First-principles data

ordered In0.75Ga0.25Se (P3m1, no. 156), ε_[1-100] = +1.5%, uniaxial by HSE06@PBE → theoretical band gap 0.84 eV
GeSi2N4 (R3m, no. 160), ε_[1-100] = -1.2%, uniaxial by PBE (remark: doubtful) → hole mass (harmonic mean over directions) 0.843 m_e
Sn3GeSi2N8 (Pm, no. 6), at a pressure of 4 GPa by r²SCAN → mean electron mass 0.27 electron masses
Li3CrNi4O8 (C2/m, no. 12) by PBE+U → net moment 0.56 μB per atom
RuNiSi (F-43m, no. 216) by PBE (remark: without LO-TO splitting) → top optical phonon 280 cm⁻¹
SrRuO3 (Imma), -3% biaxial strain in the (001) plane by PBEsol → density of states within about 0.2 eV of the Fermi level 0.538 states/eV per atom, spin polarisation near the Fermi level -10.82 %, largest spin moment on one atom 0.855 μB, energy relative to the unstrained cell 20.79 meV/atom, mean in-plane stress, positive in tension -9.281 GPa [experimental value: unstrained SrRuO3 (Pnma): ordered moment 1.4 μB (for Ru, neutron powder diffraction)]
BiVC2 (P63mc) by r²SCAN+rVV10 (remark: doubtful: the gap is so narrow that the bands may be inverted) → mean electron mass 0.77 electron masses
ordered Ga0.5Al0.5N (P3m1, no. 156), -0.5% (0001) biaxial strain by PBEsol → theoretical smallest direct gap 2.838 eV
Pb2Si4As3P3, 2D slab, fixed Si4Ge2As3P3 cell by HSE06@PBE (remark: doubtful) → ionization potential 5.30 eV
Sr2HfTiO6 (Amm2, no. 38) by SevenNet-0 (machine-learned potential) (remark: without LO-TO splitting) → top optical phonon 745 cm⁻¹
NaLiTaNbO6 (R3, no. 146), +1.5% (11-20) biaxial strain by PBE → lattice constant c 14.16 Å, density 5.526 g/cm³, mean distance to the nearest neighbour 1.970 Å, shortest distance from Li to its first shell of neighbours 2.131 Å, longest distance from Li to its first shell of neighbours 2.467 Å, strain normal to the (11-20) plane -0.736 %
CdZn2S3 (I-4m2, no. 119), +1% (001) biaxial strain by PBE → volume 22.2 Å³ per atom
Ba2ZrTiO6 (P4/mmm, no. 123), at a pressure of 4 GPa by PBEsol → lattice constant a 4.069 Å, lattice constant c 8.070 Å, density 6.335 g/cm³, mean distance to the nearest neighbour 2.156 Å, shortest distance from Ba to its first shell of neighbours 2.809 Å, longest distance from Ba to its first shell of neighbours 2.923 Å
Li2NbBiO6 (R-3) by PW91 → theoretical smallest direct gap 1.716 eV
Sr2ZrTiO6 (Fm-3m, no. 225) by PBE → theoretical band gap 2.34 eV
TiRu3O8 (P2/m, no. 10), -3% (001) biaxial strain by r²SCAN+D3(BJ) → density of states within about 0.4 eV of the Fermi level 0.607 states/eV per atom